Task: estimate the HSE06 hybrid DFT result for Ba1 Li4 Y4 (space group I4/mmm, no. 139).
Answer: E_form 0.30 eV atom⁻¹

In the lab, LiNbO3 (R3c) shows a formation enthalpy of -1342 kJ/mol, or -2.782 eV/atom (rhombohedral, powder, 298 K, oxide melt solution calorimetry with thermochemical cycle).
Q: What does MACE-MPA-0 (machine-learned potential) give for ferroelectric LiNbO3?
A: The E_form is -2.64 eV atom⁻¹.

Q: What does r2SCAN+rVV10 give for SnHfMoS6 (space group P3m1)?
A: The E_form is -1.00 eV atom⁻¹.

Task: estimate the r2SCAN meta-GGA result for Cu3 Mo1 (space group Pmmn, no. 59).
Answer: E_form 0.37 eV atom⁻¹

Task: estimate the DFT (PBEsol) result for Br6 Cs2 Fe1 Na1 (space group Fm-3m, no. 225) (remark: not the ground state).
Answer: E_form -1.35 eV atom⁻¹

Task: estimate the r2SCAN meta-GGA result for As1 Cs1 Na2 (space group R3m, no. 160).
Answer: E_form -0.49 eV atom⁻¹

Q: What does DFT (PBEsol) give for Au5 Pd4 (space group C2/m, no. 12)?
A: The E_form is -0.07 eV atom⁻¹.

Task: estimate the SCAN result for Ca1 Ge1 O8 S2 (space group R-3m, no. 166) (remark: doubtful: it includes the strain energy of another functional's geometry).
Answer: E_form -1.83 eV atom⁻¹

Task: estimate the MACE-MPA-0 (machine-learned potential) result for Pd8Cu (space group I4/mmm).
Answer: E_form -0.02 eV atom⁻¹

Task: estimate the DFT-LDA result for Co1 Ru1 Sc4 (space group P4/mmm, no. 123) (remark: doubtful: it includes the strain energy of another functional's geometry).
Answer: E_form -0.35 eV atom⁻¹

Task: estimate the r2SCAN meta-GGA result for Cu2 Ir2 Ru3 (space group R-3m, no. 166).
Answer: E_form 0.14 eV atom⁻¹

Task: estimate the HSE06 hybrid DFT result for Co2 Sn3 (space group P-3m1, no. 164) (remark: doubtful: it includes the strain energy of another functional's geometry).
Answer: E_form 0.24 eV atom⁻¹